First-principles data

| Compound | Space group | System | experiment | Method | Remark | Highest phonon wavenumber at q = 0 (without LO–TO splitting) [cm⁻¹] |
|---|---|---|---|---|---|---|
| SbTeCl | C2/m | at the lattice parameters of SbSeCl | - | rVV10 | without LO-TO splitting | 185 |
| Cr2HfN | P4/nmm | at the lattice parameters of HfV2N | - | PBEsol | without LO-TO splitting | 520 |
| PdCoNbSi2 | I-4m2 | - | - | r²SCAN | without LO-TO splitting | 554 |
| ZnCoZr | Cmcm | -0.8% [001] uniaxial strain | - | PBEsol | without LO-TO splitting | 261 |
| Ga2Au2CaSr | P-3m1 | uniaxial [1-100] strain of +1.5%, laterally clamped | - | r²SCAN | without LO-TO splitting | 203 |
| Sn2O3 | P21/c | - | - | r²SCAN | without LO-TO splitting | 648 |
| TiNi4 | I4/m | - | - | HSE06 | without LO-TO splitting | 243 |
| ZnCdSi2As4 | I-4 | ε_biax = +1% in the (100) plane | - | r²SCAN | without LO-TO splitting | 388 |
| Pb2Rh | I4/mcm | at the lattice parameters of RhSn2 | - | PBEsol | without LO-TO splitting | 234 |
| AgCsBr2 | R-3m | - | - | r²SCAN | without LO-TO splitting | 118 |
| Hg4S2SeTe | P-4m2 | - | - | PET-MAD-S 1.6 (machine-learned potential) | without LO-TO splitting | 227 |
| SrCaO2 | I41/amd | -3% uniaxial strain along [110] | - | r²SCAN | without LO-TO splitting | 368 |
| HgCd3Se2STe | Cm | - | - | Stillinger-Weber (force field) | without LO-TO splitting | 347 |
| Mg2Cd2S3Se | Pmm2 | - | - | PET-OMat-S (machine-learned potential) | without LO-TO splitting | 357 |
| Mo3Al | Cmcm | - | - | SevenNet-l3i5 (machine-learned potential) | without LO-TO splitting | 301 |
| Te | P3121 | P = 0.5 GPa | Te (P3221) at ambient pressure: highest zone-centre phonon 142 cm⁻¹ (Raman) | r²SCAN | without LO-TO splitting | 140 |